Within LDA, Pd8In2Se [#123] (under +4.5% shear between [100] and [001]) is found to have a density of states within about 0.4 eV of the Fermi level of 0.360 states/eV per atom, an energy relative to the unstrained cell of 7.666 meV/atom and a shear stress of 3.535 GPa.
GdB6 [#221] was studied in WC, where its largest spin moment on one atom equals 7.014 μB. When it is measured, the ordered moment is 6.9 μB (for Gd, by neutron diffraction).
rock-salt ScN [Fm-3m] (+1.5% biaxial strain in the (001) plane) was studied in TPSS, where its volume equals 11.7 Å³/atom. Experimentally, unstrained ScN (Fm-3m) has a volume of 11.46 Å³/atom (diffraction).
Within PBE, ordered K0.5Na0.5Cl [#164] (under biaxial strain of +1.5% in the (0001) plane) is found to have a volume of 28.1 Å³/atom.
Within PBEsol, a nanosheet of WSSe (-1% in-plane biaxial strain) (remark: doubtful) is found to have an electron affinity of 4.02 eV.
SnGeO4 [F-43m] was studied in rigid-ion Morse (force field), where its volume equals 24.7 Å³/atom.
BaMnSb2 [#139] ([001] axis strained uniaxially by -1.5%) was studied in optB86b-vdW, where its largest spin moment on one atom equals 3.559 μB. Experimentally, BaMnSb2 (I4/mmm) has an ordered moment of 3.95 μB (for Mn, at 4 K, by neutron diffraction, on a single crystal).
Within rev-vdW-DF2, Sc2Ge2Te5 [#164] ([11-20] axis strained uniaxially by +0.5%) (remark: doubtful) is found to have a hole mass (harmonic mean over directions) of 0.609 m_e.
Within PBEsol+D3(BJ), beta-SiBr4 (at 1.5 GPa) is found to have a mean electron effective mass of 0.92 m_e.
La2GaAlS6 [P4/mmm] was studied in PBEsol, where its calculated band gap equals 0.00 eV.
TiNi3Al2 [P-3m1] was studied in PBE, where its density of states within about 0.2 eV of the Fermi level equals 0.387 states/eV per atom.
ordered W0.5Mo0.5S2 [#187] (+2% biaxial (0001) strain at constant perpendicular cell length) was studied in PBE+D3(BJ) (remark: without LO-TO splitting), where its highest zone-center phonon frequency equals 457 cm-1.
Within MACE-MPA-0 (machine-learned potential), ordered Hf0.8Ti0.2O2 [#12] is found to have a volume of 10.6 Å³/atom.
Ti10CoHg6 [#162] was studied in PBE, where its volume equals 18.3 Å³/atom.
Within PBE+D3(BJ), ZnGeS3 [#160] is found to have a formation energy of -0.38 eV/atom.
Within BLYP, L12 Fe3Pd [Pm-3m] is found to have a lowest optical phonon at the zone centre (negative if imaginary) of 82.88 cm⁻¹.
Within LDA (VWN), Sn3HfO8 [#12] is found to have a calculated smallest direct gap of 1.547 eV.
Mo3ReS8 [P-6m2] was studied in PBE (remark: doubtful: it includes the strain energy of another functional's geometry), where its formation energy equals -0.74 eV/atom.
TlNdTe2 [#166] (fixed CsNdTe2 cell) was studied in r²SCAN, where its net magnetic moment equals 0.76 μB/atom.
InAlPAs [Pmn21] was studied in PBEsol, where its volume equals 23.9 Å³/atom.
AgPbAs [#131] (at 1.5 GPa) was studied in PBEsol, where its lattice constant a equals 4.863 Å, its lattice constant c equals 6.712 Å, its density equals 8.161 g/cm³, its mean distance to the nearest neighbour equals 2.606 Å, its shortest distance from Ag to its first shell of neighbours equals 2.431 Å and its longest distance from Ag to its first shell of neighbours equals 2.431 Å.
Within PBE, Ga4Sb3Bi [#115] (remark: doubtful) is found to have a shear modulus (Hill average) of 20.35 GPa, a Young's modulus (Hill average) of 52.64 GPa, an elastic constant C11 of 78.88 GPa, an elastic constant C12 of 16.60 GPa, an elastic constant C13 of 32.14 GPa and an elastic constant C33 of 62.85 GPa.
CuPt-ordered GaP0.5As0.5 ([0001] axis strained uniaxially by +1.5%) was studied in MACE-MPA-0 (machine-learned potential) (remark: without LO-TO splitting), where its highest zone-center phonon frequency equals 328 cm-1.
ScNbO4 [#115] was studied in PBE, where its lowest optical phonon at the zone centre (negative if imaginary) equals -147.6 cm⁻¹.
Within SCAN, IrRuSi2 [#31] is found to have a density of states within about 0.2 eV of the Fermi level of 0.258 states/eV per atom.
In4AsSb3 [P3m1] was studied in PBE, where its formation energy equals -0.13 eV/atom.
MgPt2 [Fd-3m] (on the lattice of NaPt2) was studied in PET-OMAD-S (machine-learned potential), where its longitudinal speed of sound in a polycrystal equals 4.169 km/s, its transverse speed of sound in a polycrystal equals 2.208 km/s and its elastic Debye temperature equals 283.4 K.
Within PBE+D3(BJ), TiPS3 [#148] (under biaxial strain of -2% in the (0001) plane) is found to have a calculated band gap of 0.00 eV.
Within HSE06@PBE, BaSrZr2O6 [Pmm2] (+2.4% uniaxial strain along [001]) is found to have a calculated band gap of 5.33 eV.
Within WC, Mg2ZrSnO6 [#123] (remark: without LO-TO splitting) is found to have a highest zone-center phonon frequency of 862 cm-1.
monoclinic CoGe was studied in PW91 (remark: doubtful: it includes the strain energy of another functional's geometry), where its formation energy equals -0.19 eV/atom.
Hf3SnO8 [#215] was studied in optB88-vdW, where its volume equals 11.1 Å³/atom.